At the hybrid DFT (HSE06) level, KHBr2 (R-3m, #166) shows a formation energy of -1.12 eV per atom.
According to PBEsol+DMFT, Ni2Se3 (Cmcm, #63) has a computed Eg of 0.21 eV.
At the HSE06+D3 level, PN9 (R-3, #148) shows an average volume per atom of 16.1 Å³ per atom.
At the DFT (r2SCAN) level, Nb2GaScO8 (P-1, #2) (biaxial ε∥ = +4.5%, (010) plane) shows an a of 4.937 Å, a cell length b of 5.419 Å, a length of lattice vector c of 10.50 Å, a calculated density of 5.064 g/cm³, a mean NN distance of 1.962 Å and a shortest bond length from Ga to its first coordination sphere of 2.003 Å.
At the GFN1-xTB (tight binding) level, HfSi5N8 (I-4, #82) (biaxial ε∥ = +1%, (001) plane) shows a total energy per atom referenced to zero strain of 1.596 meV atom⁻¹ and a mean in-plane stress σ∥ (positive = tensile) of 2.308 GPa.
According to DFT (r2SCAN), Ru3WTi2Ta2 (P4mm, #99) has an a of 3.135 Å, a length of lattice vector c of 12.57 Å, a calculated density of 12.70 g/cm³ and a mean NN distance of 2.692 Å.
According to DFT (PBEsol), Co6Hf2B (Fm-3m, #225) has an average volume per atom of 11.4 Å³ per atom.
At the r²SCAN+rVV10 level, Sn (C2/m) shows a computed Eg of 0.00 eV. In the lab, Sn (α (gray tin)) shows a band gap of 0.0 eV.
At the MACE-MPA-0 (machine-learned potential) level, EuMg2Au2 (I4/mmm) shows an average volume per atom of 23.5 Å³ per atom.
According to MACE-MPA-0 (machine-learned potential), ScO2 (P4_2/mnm, #136) has an average volume per atom of 13.1 Å³ per atom.
According to N12, VCsCl3 (P6_3/mmc, #194) (biaxial ε∥ = +0.5%, (0001) plane) (remark: doubtful: the run may have ended in a false, metastable or unconverged electronic or spin state) has a magnetization M of 0.45 μB/atom.
According to DFT (PBEsol), Zn2Pb3Te5 (R-3m, #166) (using the Pb3Cd2Te5 cell parameters) has an electronic density of states near the Fermi level (within about 0.2 eV) of 0.082 states/eV per atom.
According to hybrid DFT (HSE06), ZrTa2Sr3O9 (P-3m1, #164) has an incompressibility of 189 GPa.
At the MS2 level, Hf2TaW6 (C2/m) (on the lattice of Ti2TaW6) shows an electronic density of states near the Fermi level (within about 0.2 eV) of 0.693 states/eV per atom.
According to hybrid DFT (HSE06), Sr2Ra2SiGe (P-4m2, #115) (using the Ba2Sr2SiGe cell parameters) has a computed direct band gap of 0.440 eV.
At the rev-vdW-DF2 level, Zr3S2Se2Te2 (P3m1, #156) (P3m1-type order, 18% pairs of dissimilar atoms) shows a formation energy of -1.16 eV per atom.
According to MACE-MPA-0 (machine-learned potential), MgEu4Sr (P4/mmm, #123) has a lowest optical-branch frequency at the BZ center (negative for an imaginary mode) of 35.69 cm^-1.
According to PBEsol+DMFT, Zn5Ni4 (I4/mmm, #139) has a computed Eg of 0.00 eV.
At the HSE06+D3(BJ) level, C3H12AlN (R3m, #160) shows an average volume per atom of 9.3 Å³ per atom.
According to v2-sregTM, In3Ni2 (P-3m1, #164) has an electronic density of states near the Fermi level (within about 0.2 eV) of 0.340 states/eV per atom.
According to DFT (r2SCAN), Cr3C2 (Cmcm, #63) (biaxial ε∥ = +2%, (001) plane) has an a of 2.868 Å, a cell length b of 9.355 Å, a length of lattice vector c of 6.736 Å, a calculated density of 6.616 g/cm³, a mean NN distance of 1.967 Å and a shortest bond length from Cr to its first coordination sphere of 1.934 Å. When unstrained Cr3C2 (Pnma) is measured, the density is 6.7 g/cm³ (298 K).
According to DFT (r2SCAN), AgSnBi (P4/nmm) (remark: doubtful) has an energy relative to the F-43m ordering of -7.943 meV atom⁻¹.
According to hybrid DFT (HSE06), NbLu3O7 (Pnma, #62) has a computed Eg of 4.41 eV. Experimentally, NbLu3O7 (alloy, Fm-3m) has a band gap of 3.8 eV (absorption edge in optical transmission).
At the TPSS level, Mo2HfSe8 (P-3m1, #164) (remark: doubtful: it includes the strain energy of another functional's geometry) shows a formation energy of -0.24 eV per atom.
According to RS-DDH, Hg2MgSTe2 (Cm, #8) (pressurized to 1 GPa) has a computed Eg of 0.83 eV.
According to hybrid DFT (HSE06), Hg2Cd3SSe4 (R3m, #160) (+2% strain along [0001], no Poisson relaxation) has a computed Eg of 0.52 eV.
At the HSE06+D3(BJ) level, Zr2NbSe3Te2S (Cm, #8) shows an electronic density of states near the Fermi level (within about 0.2 eV) of 0.216 states/eV per atom.
According to BEEF-vdW, In4Ti7 (R-3m, #166) (+1% strain along [0001], no Poisson relaxation) has a computed Eg of 0.00 eV.
At the r²SCAN+rVV10 level, MnAu3Ga (P21/m) (remark: doubtful: it includes the strain energy of another functional's geometry) shows a formation energy of -0.22 eV per atom.
At the DFT (PBEsol) level, Al2TiSr3O9 (P-3m1, #164) (uniaxially strained by +1% along [0001]) shows an electronic density of states near the Fermi level (within about 0.4 eV) of 0.557 states/eV per atom, a total energy per atom referenced to zero strain of 0.782 meV atom⁻¹ and a longitudinal stress in uniaxial tension (+) or compression (−) of 2.488 GPa.
At the r²SCAN+SOC level, InFe2Zr (P4/mmm, #123) shows an electronic density of states near the Fermi level (within about 0.2 eV) of 0.908 states/eV per atom, a largest local spin magnetic moment μ_spin of 2.091 Bohr magnetons and a largest single-atom μ_orb (magnitude) of 0.100 Bohr magnetons.
At the hybrid DFT (HSE06) level, TiTaSi (P4/nmm, #129) shows a formation energy of -0.58 eV per atom.